DFT results

Ni<sub>3</sub>Sn<sub>4</sub> (C2/m)
functional: r2SCAN
formation energy from the elements: -0.2 eV/atom
experiment: formation enthalpy -168 kJ/mol